DFT results

Measurements on TmAu (Pm-3m) find a = 3.516 Å (diffraction).
Q: What does GGA-PBE give for B2 TmAu?
A: The a-axis lattice constant is 3.553 Å.

Measurements on ScB2 (P6/mmm) find a formation enthalpy of -307 kJ/mol (298 K, solute-solvent drop calorimetry).
Q: What does HSEsol give for AlB2-type ScB2 in P6/mmm?
A: The formation energy from the elements is -0.93 eV atom⁻¹.

As measured, GaN (P63mc) has a volume of 11.52 Å³/atom (diffraction).
Task: estimate the HSE06 hybrid DFT result for hexagonal GaN.
Answer: average volume per atom 11.4 Å3/atom

Q: What does revPBE+D3 give for Ca4GdO(BO3)3 in Cm?
A: The shear modulus of a randomly oriented polycrystal is 40.6 GPa, the effective isotropic Young modulus Y is 107 GPa, the isotropic Poisson's ratio is 0.321, the elastic stiffness coefficient c11 is 163 GPa, the elastic stiffness coefficient c12 is 64.0 GPa and the elastic stiffness coefficient c13 is 79.2 GPa.

In the lab, TiO2 (I41/amd) shows a formation enthalpy of -218.1 kcal/mol (anatase, 298 K).
Q: What does GGA-PBEsol give for anatase TiO2 in I41/amd?
A: The formation energy from the elements is -3.13 eV atom⁻¹.

Experimentally, LiOH (P4/nmm) has a volume of 9.08 Å³/atom (diffraction).
Task: estimate the HSEsol result for LiOH in P4/nmm, #129.
Answer: average volume per atom 8.8 Å3/atom

In the lab, YTiO3 (Pnma) shows a saturation moment per atom of 0.166 μB (single crystal).
Q: What does BEEF-vdW give for perovskite YTiO3 in Pnma?
A: The net magnetization is 0.20 μB/atom.

Experiment gives InP (F-43m) a zone-centre LO phonon of 10.35 THz.
Task: estimate the revPBE+D3 result for ZB InP.
Answer: highest vibrational frequency at Γ including longitudinal-transverse optical splitting 340 cm⁻¹ and ωLO(Γ) 340 cm⁻¹

Q: What does GGA-PBEsol give for Ag8SiS6 in Pna21 (remark: it relaxed far from the starting structure)?
A: The formation energy from the elements is -0.20 eV atom⁻¹.

In experiments on MgF2 (P42/mnm), the optical gap is 11.8 eV (single crystal).
Q: What does G₀W₀@r2SCAN give for rutile MgF2 in P42/mnm, #136 (on the r2SCAN structure)?
A: The calculated bandgap is 12.49 eV.

Experiment gives Ti5Si3 (P63/mcm) a shear modulus of 96 GPa (single crystal, Hill average of elastic constants measured by resonance), a Young's modulus of 235 GPa (polycrystal, nanoindentation at 50 mN), a Poisson's ratio of 0.22 (hexagonal D88 (Mn5Si3 type), single crystal, derived from measured single-crystal elastic constants), a C11 of 285 GPa (hexagonal Ti5Si3, 298 K), a C12 of 106 GPa (single crystal, rectangular parallelepiped resonance) and a C13 of 53 GPa.
Q: What does HSEsol give for Ti5Si3 in P63/mcm?
A: The shear modulus of a randomly oriented polycrystal is 115 GPa, the effective isotropic Young modulus Y is 280 GPa, the isotropic Poisson's ratio is 0.216, the elastic stiffness coefficient c11 is 334 GPa, the elastic stiffness coefficient c12 is 128 GPa and the elastic stiffness coefficient c13 is 59.2 GPa.

Experimentally, Cd (P63/mmc) has a shear modulus of 24 GPa (polycrystal, 298 K), a Young's modulus of 51 GPa (hcp, polycrystal), a Poisson's ratio of 0.3 (polycrystal, 295 K), a C11 of 121 GPa (hcp, single crystal), a C12 of 39.5 GPa (single crystal, 300 K) and a C13 of 41 GPa (hexagonal, single crystal, 298 K, adiabatic).
Task: estimate the r2SCAN meta-GGA result for hcp Cd.
Answer: shear modulus of a randomly oriented polycrystal 23.2 GPa, effective isotropic Young modulus Y 60.1 GPa, isotropic Poisson's ratio 0.298, elastic stiffness coefficient c11 126 GPa, elastic stiffness coefficient c12 48.3 GPa and elastic stiffness coefficient c13 33.9 GPa

Q: What does HSE06 hybrid DFT give for ZnS2 in Pa-3?
A: The average volume per atom is 17.7 Å3/atom.

Task: estimate the HSEsol result for AuCl3 in P21/c, #14.
Answer: calculated bandgap 2.64 eV

Experiment gives Os (P63/mmc) a shear modulus of 275.2 GPa (single crystal, Hill average of measured single-crystal constants), a Young's modulus of 620 GPa (hexagonal, 298 K), a Poisson's ratio of 0.25 (hcp, 298 K, annealed), a C11 of 749.5 GPa (single crystal, 300 K), a C12 of 229.9 GPa (single crystal, 300 K) and a C13 of 217.8 GPa (single crystal, 300 K).
Q: What does rVV10 give for hexagonal close-packed Os?
A: The shear modulus of a randomly oriented polycrystal is 248 GPa, the effective isotropic Young modulus Y is 611 GPa, the isotropic Poisson's ratio is 0.229, the elastic stiffness coefficient c11 is 695 GPa, the elastic stiffness coefficient c12 is 208 GPa and the elastic stiffness coefficient c13 is 202 GPa.

Q: What does r2SCANh give for delafossite CuGaO2 in R-3m?
A: The formation energy from the elements is -1.54 eV atom⁻¹.